First-principles data

Al4P3As [P-4m2] / PBE / calculated minimum direct band gap 1.528 eV
cubic BAs, -1.5% biaxial strain in the (001) plane / GW (G0W0@PBE) / calculated minimum direct band gap 4.021 eV [experimental value: unstrained BAs (zinc blende, F-43m): smallest direct gap 4.12 eV (300 K, spectroscopic ellipsometry)]
GaAl3N4 [P3m1] / GW (G0W0@PBEsol) / calculated minimum direct band gap 4.838 eV [experimental value: Al0.75Ga0.25N (alloy, wurtzite, P63mc): band gap 5.25 eV (film, 300 K, deep-UV photoluminescence)]
beta-SiC / GW (G0W0@PBE) / calculated minimum direct band gap 5.623 eV [experimental value: smallest direct gap 5.8 eV (3C, X5v-X1c critical point transition, assigned with band calculation, reflectivity)]
CdZnSe2 [P-4m2], -3% uniaxial strain along [001] / HSE06@PBE / calculated minimum direct band gap 1.794 eV [experimental value: unstrained CdZnSe2 (alloy, F-43m): band gap 2.1 eV (experimental value quoted from Adachi's 2009 compilation)]
LiF [Fm-3m], +1% uniaxial strain along [001] / HSE06@PBE / calculated minimum direct band gap 11.38 eV [experimental value: unstrained LiF (Fm-3m): band gap 13.7 eV (single crystal, optical absorption)]
w-BN [P6_3mc], +0.8% biaxial strain in the (11-20) plane / GW (G0W0@PBEsol) / calculated minimum direct band gap 10.18 eV [experimental value: BN (hexagonal layered, P63/mmc): smallest direct gap 6.36 eV (film, 300 K, photocurrent excitation spectroscopy)]
parascandolaite (KMgF3) / GW (G0W0@PBE) / calculated minimum direct band gap 11.74 eV